First-principles data

Within SevenNet-0 (machine-learned potential), Co5IrMoTa in Amm2, #38 (biaxially strained by +2% in the (001) plane) is found to have an average volume per atom of 12.6 Å³ per atom.

In3PAsSb in Pm, #6 was studied in DFT-PBE, where its average volume per atom equals 30.7 Å³ per atom.

Experimentally, FeBiO3 (R3c) has a volume of 12.46 Å³/atom (298 K, diffraction). α-FeBiO3 was studied in DFT-PBEsol, where its average volume per atom equals 12.1 Å³ per atom.

Within PET-OMAD-S (machine-learned potential), Ti2Hf3N5 in C2/m, #12 (biaxially strained by -1.5% in the (100) plane) is found to have an average volume per atom of 10.4 Å³ per atom.

Ga2YB3N6 in P3m1 was studied in PBE+D3(BJ), where its average volume per atom equals 10.8 Å³ per atom.

Within DFT-PBEsol, ilmenite MnCoO3 (biaxially strained by +1.6% in the (0001) plane) (remark: not the ground state) is found to have an average volume per atom of 9.5 Å³ per atom.

WHfS2Se2 in P3m1, #156 (at 2 GPa) was studied in PBE+D3(BJ), where its average volume per atom equals 19.7 Å³ per atom.

In the lab, Zn2As2O7 (C2/c) shows a volume of 12.13 Å³/atom (240 K, diffraction). Within PET-OMat-S+D3(BJ) (machine-learned potential), Zn2As2O7 in C2/m, #12 is found to have an average volume per atom of 12.2 Å³ per atom.

Within DFT-PBE, SrBa3O2I4 in Cm, #8 (under uniaxial strain of -3.6% in the [010] direction) is found to have an average volume per atom of 36.5 Å³ per atom.

Within revTPSS, BeGeAs2 in R3m, #160 is found to have an average volume per atom of 19.9 Å³ per atom.

Zr2Y2O7 in Fd-3m, #227 (biaxially strained by -2.4% in the (001) plane) was studied in PET-OMat-S+D3(BJ) (machine-learned potential), where its average volume per atom equals 12.7 Å³ per atom.

Experiment gives Na4HgP2 (R-3m) a volume of 26.32 Å³/atom (diffraction). Na4HgP2 in R-3m was studied in rev-vdW-DF2, where its average volume per atom equals 26.2 Å³ per atom.